{"formula": "TiMoN2", "sg": "No. 194", "xc": "DFT (r2SCAN)", "density of states within about 0.2 eV of the Fermi level [states/eV per atom]": 0.595}
{"formula": "epsilon-HfH2", "xc": "DFT (r2SCAN)", "remark": "doubtful", "mean Fermi velocity [10⁵ m/s]": 5.390}
{"formula": "(100) BaSi surface", "sg": "No. 63", "case": "5.0 Å film", "xc": "DFT (PBEsol)", "calculated band gap [eV]": 0.00}
{"formula": "Zr2CN", "sg": "R-3m", "xc": "DFT-LDA", "density of states within about 0.4 eV of the Fermi level [states/eV per atom]": 0.250}
{"formula": "(010) ordered Hf0.5Zr0.5O2 surface", "sg": "No. 59", "case": "5.4 Å film", "xc": "HSE06@PBE", "electron affinity [eV]": 1.66}
{"formula": "Cu2O", "sg": "No. 224", "xc": "DFT (PBE)", "volume [Å³ per atom]": 13.2, "experimental value": "volume = 12.96 Å³/atom (diffraction)"}
{"formula": "ordered Sn0.25Si0.75", "sg": "No. 166", "xc": "DFT-LDA", "density of states within about 0.4 eV of the Fermi level [states/eV per atom]": 0.102}
{"formula": "InAl2AsSb2", "sg": "Cm", "xc": "PBE+D4", "hole mass (harmonic mean over directions) [m_e]": 0.121}